{"formula": "GaTaO4", "sg": "P2_12_12, No. 18", "xc": "DFT-PBEsol", "volume [Å3/atom]": 10.8}
{"formula": "In2AsP", "sg": "P4/mmm, No. 123", "xc": "PBEsol+SOC", "DOS within ~0.2 eV of E_F [states/eV per atom]": 0.584}
{"formula": "B20 CoGe", "sg": "P213", "case": "-2.4% biaxial strain in the (001) plane", "xc": "vdW-DF2", "E_strained − E_unstrained [meV/atom]": 4.536, "mean in-plane stress σ_∥ (positive = tensile) [GPa]": -2.265}
{"formula": "VNi6Si", "sg": "P4/mmm", "case": "+0.8% uniaxial strain along [100]", "xc": "DFT (r2SCAN)", "lattice constant c [Å]": 6.935, "ρ [g/cm^3]": 8.380, "nearest-neighbor distance averaged over all atoms [Å]": 2.457, "smallest first-neighbour distance of silicon [Å]": 2.453, "maximum first-shell bond length around silicon [Å]": 2.482, "average lateral strain [%]": -0.278}
{"formula": "SrPdAl3", "sg": "I4mm, No. 107", "xc": "AM05", "DOS within ~0.2 eV of E_F [states/eV per atom]": 0.445}
{"formula": "TiPdGe", "sg": "P-62m", "case": "+2.4% uniaxial strain along [0001], other dimensions held", "xc": "DFT (r2SCAN)", "calculated electronic band gap [eV]": 0.00}
{"formula": "Zr3Pt2Se10", "sg": "C2/m, No. 12", "xc": "HSE06+D3(BJ)", "calculated electronic band gap [eV]": 0.98}
{"formula": "ScH3", "sg": "R-3c, No. 167", "case": "10 GPa", "xc": "WC", "DOS within ~0.2 eV of E_F [states/eV per atom]": 0.111}
{"formula": "RbCdCl2Br", "sg": "P4/mmm, No. 123", "case": "-1% uniaxial deformation along [001]", "xc": "r2SCAN+D3(BJ)", "volume [Å3/atom]": 29.2}
{"formula": "Ba2IrO4", "sg": "I4/mmm, No. 139", "case": "(100) plane strained biaxially by -0.8%", "measured": "unstrained Ba2IrO4 (K2NiF4-type layered perovskite, tetragonal, I4/mmm): a = 4.03, c = 13.333 Å", "xc": "DFT (r2SCAN)", "lattice constant c [Å]": 13.25, "ρ [g/cm^3]": 8.289, "nearest-neighbor distance averaged over all atoms [Å]": 2.199, "smallest first-neighbour distance of iridium [Å]": 1.989, "maximum first-shell bond length around iridium [Å]": 2.054, "relative change in the (100) interplanar spacing [%]": 0.649}
{"formula": "Co4Al3Si", "sg": "R3, No. 146", "case": "applied [1-100]–[0001] shear of +1.8%", "xc": "DFT (LDA)", "DOS within ~0.2 eV of E_F [states/eV per atom]": 0.823}
{"formula": "Fe2Pt7", "sg": "P-31m, No. 162", "case": "+0.5% uniaxial deformation along [0001]", "xc": "MS2", "DOS within ~0.2 eV of E_F [states/eV per atom]": 0.821, "spin polarisation of the electronic states near the Fermi level [%]": -21.41, "maximum local spin moment [μ_B]": 3.251}
{"formula": "Bi3SbSeTe5", "sg": "R3m, No. 160", "case": "(0001) plane strained biaxially by +1%", "xc": "r2SCAN+D3(BJ)", "volume [Å3/atom]": 33.6}
{"formula": "Fe4Ir", "sg": "I4/m, No. 87", "case": "(100) plane strained biaxially by -2.4%", "xc": "DFT (r2SCAN)", "calculated electronic band gap [eV]": 0.00}
{"formula": "Ca2NiN2", "sg": "I4/mmm, No. 139", "case": "applied [001]–[110] shear of +2.4%", "xc": "hybrid DFT (HSE06)", "nearest-neighbor distance averaged over all atoms [Å]": 2.032, "smallest first-neighbour distance of calcium [Å]": 2.460, "maximum first-shell bond length around calcium [Å]": 2.528}
{"formula": "LuFeNO", "sg": "P4/mmm, No. 123", "case": "parallel spin alignment", "xc": "DFT-PBEsol", "DOS within ~0.4 eV of E_F [states/eV per atom]": 0.611, "spin polarisation of the electronic states near the Fermi level [%]": -74.11, "maximum local spin moment [μ_B]": 3.215}
{"formula": "Ca2Ni6Cu3Ag", "sg": "Imm2, No. 44", "case": "+0.75% uniaxial deformation along [001]", "xc": "DFT-PBEsol", "calculated electronic band gap [eV]": 0.00}
{"formula": "SnGeO4", "sg": "Cmmm", "xc": "DFT (r2SCAN)", "Debye temperature from elastic wave velocities [K]": 638.8}
{"formula": "RuPdP", "sg": "F-43m, No. 216", "xc": "DFT-PBEsol", "softest optical mode frequency at q = 0 (negative if unstable) [cm^-1]": 242.0}
{"formula": "Ge2SnCl7F", "sg": "Cm, No. 8", "xc": "DFT (LDA)", "reciprocal of the direction-averaged inverse hole effective mass [m_e]": 1.088}
{"formula": "SiIBr2", "sg": "C2/m, No. 12", "case": "in the GeIBr2 lattice", "xc": "HSE06+D3", "calculated smallest valence-to-conduction band gap at the same k-point [eV]": 4.682, "reciprocal of the direction-averaged inverse hole effective mass [m_e]": 1.758}
{"formula": "Ga4Sb3PS4", "sg": "Cm, No. 8", "xc": "DFT-PBEsol", "calculated smallest valence-to-conduction band gap at the same k-point [eV]": 0.503}
{"formula": "LaLu2Co2B2O3", "sg": "I4/mmm, No. 139", "case": "in the LaY2Co2B2O3 lattice", "xc": "WC", "DOS within ~0.2 eV of E_F [states/eV per atom]": 0.290}
{"formula": "ScPtAg2", "sg": "P4/mmm, No. 123", "xc": "DFT-PBEsol", "elastic constant C13 [GPa]": 111.5, "elastic constant C33 [GPa]": 152.1, "elastic constant C44 [GPa]": 27.44, "Voigt-Reuss-Hill Poisson ratio ν_VRH": 0.402, "longitudinal wave velocity of the polycrystalline aggregate [km s⁻¹]": 3.920, "aggregate shear-wave velocity V_S [km s⁻¹]": 1.584}
{"formula": "Co3GeO4", "sg": "I-42m, No. 121", "xc": "SevenNet-0 (machine-learned potential)", "elastic constant C44 [GPa]": 12.91, "Voigt-Reuss-Hill Poisson ratio ν_VRH": 0.433, "longitudinal wave velocity of the polycrystalline aggregate [km s⁻¹]": 4.821, "aggregate shear-wave velocity V_S [km s⁻¹]": 1.652, "Debye temperature from elastic wave velocities [K]": 242.1}
{"formula": "La2S2HF", "sg": "P-6m2", "case": "on the lattice of La2Se2HF", "xc": "HSE06+BSE", "index of refraction n at a wavelength of 589 nm accounting for electron-hole attraction": 2.622}
{"formula": "Ga4AlAs5", "sg": "I-4, No. 82", "case": "(001) plane strained biaxially by +0.5%", "measured": "Al0.2Ga0.8As (alloy, F-43m): band gap 1.7 eV (film, host layers of quantum well solar cell)", "xc": "HSE06@PBE", "calculated smallest valence-to-conduction band gap at the same k-point [eV]": 1.447}
{"formula": "Ir2P3N", "sg": "P2_1, No. 4", "xc": "BLYP", "remark": "doubtful: it includes the strain energy of another functional's geometry", "formation energy [eV atom⁻¹]": -0.21}
{"formula": "Ru3RhCo6", "sg": "P3m1, No. 156", "case": "+4.5% uniaxial deformation along [1-100], cell otherwise fixed", "xc": "DFT (r2SCAN)", "DOS within ~0.2 eV of E_F [states/eV per atom]": 1.024, "spin polarisation of the electronic states near the Fermi level [%]": -15.94, "maximum local spin moment [μ_B]": 2.070}
{"formula": "ZrSiC2", "sg": "Pmm2, No. 25", "xc": "DFT (LDA)", "DOS within ~0.2 eV of E_F [states/eV per atom]": 0.402}
{"formula": "Al4Se3S", "sg": "P3m1", "xc": "GW (G₀W₀@PBE)", "calculated electronic band gap [eV]": 2.20}
{"formula": "PuGaSn", "sg": "P6/mmm", "xc": "SevenNet-0 (machine-learned potential)", "formation energy [eV atom⁻¹]": -0.38}